First-principles data

crystal; symmetry; case; experimental value; theory; remark; result
rhombohedral AlGaO₃; R-3, rhombohedral; neutral vacant gallium site (VGa), 40-atom supercell, elemental reference states; -; MACE-MPA-0+D3(BJ) (machine-learned potential); -; defect formation energy 9.38 eV
beta-molybdenum disilicide(0001) surface; P6₂22, hexagonal; thickness t = 4.4 Å; MoSi2 (I4/mmm): work function = 4.73 eV; rev-vdW-DF2; -; electron work function 4.45 eV
orthorhombic CHfN₂Ti₂(010) surface; Imm2, orthorhombic; thickness t = 4.3 Å; -; PET-MAD-S 1.6 (machine-learned potential); -; surface energy γ 1.77 J/m2
cubic AsGa₄Sb₃; P-43m, cubic; -; -; CHGNet 0.3.0 (machine-learned potential); -; bulk modulus K 35 GPa
SnSiO4; C2; -; -; rSCAN; -; volume 17.6 Å³ per atom
orthorhombic zinc chloride; -; -; a = 6.443, b = 7.693, c = 6.125 Å (X-ray diffraction, on the paper's own axes), density = 2.98 g/cm³ (δ, calculated from lattice parameters); DFT (PBEsol); -; "unit-cell edge length a 6.381 Å; cell length b 7.813 Å; c lattice constant 6.102 Å; theoretical density 2.975 g cm⁻³; average distance from each atom to its closest neighbor 2.264 Å; shortest interatomic distance 2.263 Å"
monoclinic S₃SeSn₂; Pm, monoclinic; freestanding sheet, layer count 1; -; PBE+D3(BJ); doubtful; electron affinity (EA) 5.33 eV
monoclinic MoO₆W; Pm, monoclinic; -; -; rVV10; -; bulk modulus K 65 GPa